r²SCAN+rVV10 predicts that the Y2AgTe (0 1 0) surface [#63] has a vacuum work function of 3.62 eV. r2SCAN gives the ThSi2 (1 0 5) surface [#141] a vacuum work function of 3.58 eV. r2SCAN gives the (001) surface of LaCoGe [P4/nmm] a vacuum work function of 2.00 eV. r2SCAN predicts that the ZrTi2 (11-20) surface [#191] has a vacuum work function of 4.12 eV. r²SCAN+rVV10 predicts that the Y6Ga3O2 (1 0 1) surface [#139] has a vacuum work function of 2.60 eV. r2SCAN gives the ScTiAs (0 0 1) surface [#129] a vacuum work function of 2.33 eV. r2SCAN predicts that the (101) surface of YPtSi [Pnma] has a vacuum work function of 2.97 eV. r²SCAN+rVV10 gives the CuHgTe2 (1 0 3) surface [#122] a vacuum work function of 5.17 eV. r²SCAN+U predicts that the CuCrTeO6 (1 1 0) surface [#34] has a vacuum work function of 6.78 eV. r2SCAN gives the Y5Pb4 (0 1 0) surface [#64] a vacuum work function of 3.17 eV. r2SCAN gives the (01-12) surface of Ta6Zn7 [R-3m] a vacuum work function of 4.29 eV. r2SCAN gives the MnP-type FeAs (0 1 1) surface a vacuum work function of 4.91 eV. RPBE gives the MnP-type PdGe (1 1 1) surface a vacuum work function of 4.43 eV. r2SCAN predicts that the ScHf4N5 (10-17) surface [#166] has a vacuum work function of 2.63 eV. r²SCAN+rVV10 predicts that the HfZr3S6 (1 3 1) surface [#12] has a vacuum work function of 3.86 eV. r2SCAN gives the (0001) surface of Fe2Si [P-3m1] a vacuum work function of 4.11 eV. r2SCAN gives the CaY2Ga6 (30-32) surface [#191] a vacuum work function of 3.88 eV. r2SCAN predicts that the (210) surface of Sc2CdGe2 [P4/mbm] has a vacuum work function of 4.31 eV. r2SCAN gives the CaCu5-type ThFe5 (11-21) surface a vacuum work function of 3.73 eV. r2SCAN gives the Ti4Ta2Nb5 (0 1 -1) surface [#2] a vacuum work function of 4.08 eV. rev-vdW-DF2 gives the (0001) surface of IrTe2 [P-3m1] a vacuum work function of 5.10 eV. In experiments on IrTe2 (P-3m1), the work function is 5.3 eV (single crystal, (001) face, 298 K, photoemission secondary-electron edge). r2SCAN gives the W3Al (2 1 1) surface [#223] a vacuum work function of 4.45 eV. LDA gives the (221) surface of Ta3Al [Cmcm] a vacuum work function of 4.81 eV. r²SCAN+rVV10 predicts that the (211) surface of ThRu3C [Pm-3m] has a vacuum work function of 3.78 eV. r2SCAN gives the LiMgPt2Al2 (10-12) surface [#164] a vacuum work function of 4.11 eV. r2SCAN predicts that the MAB phase Mn2AlB2 (0 4 1) surface has a vacuum work function of 4.63 eV. r²SCAN+rVV10 predicts that the La3ScO (1 1 1) surface [#221] has a vacuum work function of 3.36 eV. r2SCAN gives the ScZr2Co (1 1 0) surface [#62] (treated as non-magnetic) a vacuum work function of 3.77 eV. r2SCAN gives the (130) surface of YNiIn2 [Cmcm] (no spin) a vacuum work function of 3.79 eV. r2SCAN predicts that the ZrCo2B2 (1 0 3) surface [#139] (treated as non-magnetic) has a vacuum work function of 4.27 eV. r2SCAN gives the Ta2Cu (1 1 4) surface [#139] a vacuum work function of 4.02 eV. r2SCAN predicts that the CrCoPt2 (1 1 0) surface [#123] has a vacuum work function of 4.49 eV.